Crystal; Symmetry; Case; Theory; Remark; Result; experiment
alpha-Ga2O3; -; point defect V_O⁰, periodic cell with 40 atoms; LDA; doubtful: the cell, or its vacuum, may be too small for this result; "computed max. energy gap near EF 2.200 eV; computed energy gap between occupied and unoccupied states 2.200 eV"; undoped Ga2O3 (α, corundum, R-3c): band gap = 5.1 eV
beta-V2O5; -; 2D sheet, 1L nanosheet; PBE+D3(BJ); -; ionization potential 8.79 eV; -
rutile TiO2; #136; -; GGA-PBEsol; -; "lattice parameter a 4.598 angstrom; c 2.947 angstrom; ρ 4.257 g/cm^3; average nearest-neighbor distance 1.947 angstrom; minimum interatomic distance 1.947 angstrom"; a = 4.58 Å (rutile), density = 4.2 g/cm³ (rutile, specific gravity)
Ca1 Ga1 Pt1; #62; -; r²SCAN; -; "lattice parameter a 7.094 angstrom; b lattice parameter 4.419 angstrom; c 7.580 angstrom; ρ 8.522 g/cm^3; average nearest-neighbor distance 2.722 angstrom; minimum interatomic distance 2.595 angstrom"; a = 7.184, b = 4.429, c = 7.595 Å (diffraction, on the paper's own axes)
(110)-oriented CsCl-type RbCl surface; -; t_film = 11.0 Å; PET-OMat-S+D3(BJ) (machine-learned potential); -; specific surface energy 0.29 J/m2; -
(110)-oriented zinc-blende BP surface; #216; t_film = 11.3 Å; GGA-PBE; -; computed band gap 0.24 eV; bulk BP (F-43m): band gap = 2.0 eV (298 K)
Sr4HfZrTi2O12; Pmm2; -; GGA-PBEsol; -; frequency of the highest optical mode at Γ in the computed cell 882.7 cm^-1; -
(11-20)-oriented Pb1 Si1 surface; #186; t_film = 8.8 Å; LDA; doubtful: it includes the strain energy of another functional's geometry; specific surface energy 0.67 J/m2; -
Al1 Co2 Pt1; #47; -; GGA-PBEsol; without LO-TO splitting; top zone-centre optical mode 331 cm^-1; -
Al1 Ga1 Se3; #9; -; MACE-MPA-0 (machine-learned potential); -; compression modulus 32 GPa; -
Hf2TiSnS8; P2/m; sheet, 1 layer; PBE+D3(BJ); -; cleaving energy 0.39 J/m2; -
Ni2GeSi; Pmn21; (010) surface, 10.7 Å film; GGA-PBE; -; "average nearest-neighbor distance 2.332 angstrom; slab thickness between the outermost nuclei 9.888 angstrom; minimum interatomic distance 2.269 angstrom"; -
zinc-blende GaP; F-43m; (110) surface, 9.6 Å film; r²SCAN; -; ionization potential 5.60 eV; ionisation energy = 6.01 eV ((110) face)
(010)-oriented ordered Sn0.5Si0.5O2 surface; #65; t_film = 12.8 Å; HSE06@PBE; -; computed band gap 3.45 eV; -
Al5 As5 Ga1 P1; #6; -; GGA-PBE; -; effective mass of electrons 0.33 m_0; -
Nb1 S4 Sb1; #156; point defect Ti_Nb, on 1 of 4 sublattice sites; PBE+D3(BJ); -; electronic DOS in a window of about ±0.4 eV centered on the Fermi energy 0.535 states/eV per atom; -
C6 Si5 Sn1; #156; point defect N_C (site 6 of 6), N doping level: 16.7%; GGA-PBE; doubtful: the moment doesn't fit the electron count, so bands are partly filled on this k-mesh; "cell spin magnetic moment 0.880 Bohr magnetons; maximum site-projected spin moment 0.151 Bohr magnetons"; -
Br1 Cl5 Cs2 Ti1; #107; -; optB88-vdW; -; hole conductivity effective mass (directional harmonic mean) 1.236 m_0; -
(100)-oriented Pb1 Se5 Sn4 surface; #139; t_film = 8.6 Å; r²SCAN; -; EA 3.73 eV; -
(110)-oriented Cd1 Li1 Pt1 Sn1 surface; #216; t_film = 9.2 Å; GGA-PBEsol; -; computed band gap 0.00 eV; -
TaNbO5; Pmc21; -; GGA-PBE; -; heat of formation -2.70 eV/atom; -
Cr1 Si1 Te3; #148; -; WC; -; magnetization M 0.60 Bohr magnetons per atom; saturation moment per atom = 0.6 μB (layered van der Waals honeycomb, single crystal, 2 K, isothermal magnetization)
Y2SiGeO7; Cm; -; GGA-PBEsol; -; "longitudinal acoustic velocity (polycrystalline average) 6.806 km s⁻¹; aggregate shear-wave velocity VS 3.440 km s⁻¹; Debye characteristic temperature from elastic data 482.6 K"; -
Cr1 Ge1 Te3; #148; 2D sheet, 1L nanosheet; LDA; -; "maximum site-projected spin moment 2.843 Bohr magnetons; hole conductivity effective mass (directional harmonic mean) 0.192 m_0"; -
Cs1 Fe1 S2; #44; point defect N_S (6-fold site), on 1 of 16 sublattice sites; r²SCAN; -; "lattice parameter a 7.172 angstrom; b lattice parameter 11.95 angstrom; c 5.413 angstrom; mean dopant–neighbour distance over the 2 closest atoms 1.758 angstrom; relative change in mean atomic volume -2.129 %"; -
(11-20)-oriented Eu1 P2 Zn2 surface; #164; t_film = 6.0 Å; GGA-PBEsol; -; specific surface energy 0.94 J/m2; -
ordered Sn0.5Si0.5C; #186; point defect B_C (next to 3 Si and 1 Sn), on 1 of 16 sublattice sites; GGA-PBE; -; "lattice parameter a 3.348 angstrom; c 11.11 angstrom; mean dopant–neighbour distance over the 4 closest atoms 2.085 angstrom; relative change in mean atomic volume 1.029 %"; -
CuGaS2; P3m1; -; MACE-MPA-0 (machine-learned potential); -; softest optical mode frequency at q = 0 (negative if unstable) 66.98 cm^-1; -
Nb1 Si4 W1; #65; point defect V_Nb⁰, periodic cell with 36 atoms; r²SCAN; -; electronic DOS in a window of about ±0.4 eV centered on the Fermi energy 0.277 states/eV per atom; -
Ge7Si5; P1; neutral Si vacancy (next to 4 Ge), 36-atom cell, Ge-rich; GGA-PBE; doubtful: it includes the strain energy of another functional's geometry; formation energy 2.28 eV; -
In1 Sn3; #139; -; revPBE; -; compression modulus 36 GPa; -
Al4 Cu1 Pt1; #123; -; GGA-PBEsol; -; "lattice parameter a 4.113 angstrom; c 5.832 angstrom"; -